Simulation summary

Formula & Symmetry & Functional & E$_{form}$ [eV/atom] & expt. \\
\hline
CaCl2-type CaBr$_2$ & - & BEEF-vdW, with its ensemble's spread & -2.12 & formation enthalpy = -683.3 kJ/mol (298 K) \\
RuO$_2$ & P4$_2$/mnm & r²SCAN & -1.19 & formation enthalpy = -305 kJ/mol, or -1.054 eV/atom \\
NaAlGe & P4/nmm & revPBE & -0.19 & - \\
FeB-type YPt & - & SCAN & -1.49 & formation enthalpy = -208 kJ/mol (powder, direct synthesis calorimetry at 1473 K) \\
Zr$_2$Co & I4/mcm & optB88-vdW & -0.30 & formation enthalpy = -79.3 kJ/mol (by direct synthesis calorimetry) \\
α-TeO$_2$ & P4$_1$2$_1$2 & MS2 & -1.07 & formation enthalpy = -77.3 kcal/mol (298 K) \\
PdGa & P213 & BEEF-vdW & -0.61 & formation enthalpy = -143 kJ/mol (give or take 0.024, by high-temperature direct synthesis calorimetry) \\
Li2MoO3(TeO3) & P21/c & r²SCAN+D3 & -1.96 & - \\